Calculated properties

Formula & Space group & Case & Functional & Result & expt. \\
\hline
ordered Cs₀.₅Rb₀.₅O₃Br & R3m, No. 160 & - & DFT (PBEsol) & isotropic aggregate V_S 1.619 km s⁻¹; elastic Debye temperature θ_D 201.2 K & - \\
WC-type molybdenum monophosphide & - & P = 16 GPa & DFT (PBEsol) & average volume per atom 13.3 A^3/atom & MoP (P-6m2) at ambient pressure: volume = 14.35 Å³/atom (diffraction) \\